CdLa2S4 (space group Fd-3m, cubic), cell parameters taken from Lu2CdS4 / DFT (PBE) / ⟨d_NN⟩: 2.531 Å / average of the 6 shortest interatomic distances from the La site: 2.758 Å
Ti2TaBa3O9 (space group P4/mmm, tetragonal) / DFT (PBE) / unit cell dimension a: 4.054 Å / unit cell dimension c: 12.24 Å / crystallographic density D_x: 6.870 g/cm^3 / ⟨d_NN⟩: 2.166 Å
WTiO4 (space group Cmmm), +2.25% uniaxial strain along [001] / DFT (LDA) / maximum first-shell bond length around tungsten: 2.005 Å / average strain perpendicular to the loading direction: -0.699 %
SrGeSe3 (space group R32, rhombohedral) / DFT (PBE) / formation energy from the elements: -0.67 eV atom⁻¹
NbZr4CrN6 (space group P-3m1, trigonal) / LAK / density of states within about 0.4 eV of the Fermi energy: 0.311 states/eV per atom / degree of spin polarisation around E_F: -4.95 % / maximum local spin moment: 2.386 μB
Bi2Sc2Se3 (space group R-3m, rhombohedral) / rev-vdW-DF2 / atomic volume: 28.2 Å3/atom
Pd3Au (space group I4/mmm) / DFT (r2SCAN) / crystallographic density D_x: 13.79 g/cm^3 / ⟨d_NN⟩: 2.798 Å / unit cell dimension a: 3.958 Å / unit cell dimension c: 15.88 Å / average of the 12 shortest interatomic distances from the Au site: 2.801 Å
V2STe2 (space group P-6m2) / PET-OMat-S (machine-learned potential) / elastic tensor component C44: 30.34 GPa / ν_H: 0.209 / aggregate compressional wave velocity V_P: 3.450 km s⁻¹ / polycrystalline transverse sound velocity: 2.092 km s⁻¹ / Debye temperature from elastic constants: 242.4 K
HgKCl3 (space group Pm-3m, cubic), cell parameters taken from KCdCl3 / DFT (PBE) / density of states within about 0.2 eV of the Fermi energy: 0.090 states/eV per atom
ordered Ta0.5Nb0.5N (space group Fdd2, orthorhombic) / DFT (PBEsol) / formation energy from the elements: -1.32 eV atom⁻¹
BiSBr, 2D form, biaxially strained in plane by +1.5% / DFT (PBEsol) / ⟨d_NN⟩: 2.829 Å / out-of-plane distance between the outermost atoms: 6.331 Å / minimum first-shell distance around Bi: 2.795 Å / maximum first-shell bond length around bismuth: 2.899 Å
CrFeAs2 (space group Pmc21) / SCAN / magnetization M: 0.94 μ_B/atom
CaCdMg2Se4 (space group Cm, monoclinic) / PW91 / conduction-band effective mass: 0.19 m0
VAsO5 (space group P-1), +3% biaxial strain in the (001) plane / PBE+D3(BJ) / strain energy: 10.25 meV/atom / direction-averaged in-plane stress σ_ip (positive for tension): 3.750 GPa
HfSi5N8 (space group Pm, monoclinic) / GFN1-xTB (tight binding) / atomic volume: 12.0 Å3/atom
GaN, under biaxial strain of +0.75% in the (0001) plane / r2SCAN+D3(BJ)-ATM (remark: without LO-TO splitting) / top zone-centre optical mode: 696 cm^-1; vs measured: unstrained GaN (P63mc): highest zone-centre phonon 692 cm⁻¹ (300 K, inelastic x-ray scattering)
Ni3Ru3ZrSc (space group P-4m2, tetragonal), uniaxial [110] strain of -0.8% / DFT (PBEsol) / density of states within about 0.2 eV of the Fermi energy: 1.021 states/eV per atom / strain energy: 0.713 meV/atom / stress along the uniaxial loading direction (positive for tension): -1.833 GPa
Ga4CdZnO8 (space group F-43m, cubic), at a pressure of 7.5 GPa / DFT (PBE) / calculated E_g (direct): 2.344 eV
CuNiSe2 (space group P3m1) / PET-OMat-S (machine-learned potential) / atomic volume: 18.8 Å3/atom
Al3In3N4As2 (space group P3m1, trigonal), under biaxial strain of +0.75% in the (0001) plane / MACE-MPA-0 (machine-learned potential) / atomic volume: 17.4 Å3/atom
Sn2CoAu (space group P3m1, trigonal), under biaxial strain of +1.5% in the (0001) plane, other dimensions fixed / DFT (PBEsol) / calculated E_g: 0.00 eV
Ga2AlAs2Sb (space group P3m1) / mBJ / harmonic average of the effective mass of holes over crystal directions: 0.185 m0
double perovskite Ba2MgWO6 (space group Fm-3m) / MACE-MPA-0 (machine-learned potential) (remark: without LO-TO splitting) / top zone-centre optical mode: 773 cm^-1; vs measured: highest zone-centre phonon 817 cm⁻¹ (ordered perovskite, nu1 mode of WO6 octahedron, Raman)
Ti2ZrHf2N5 (space group Cm, monoclinic), under biaxial strain of -1.2% in the (010) plane / PET-OMat-S (machine-learned potential) / strain energy: 5.841 meV/atom / direction-averaged in-plane stress σ_ip (positive for tension): -7.258 GPa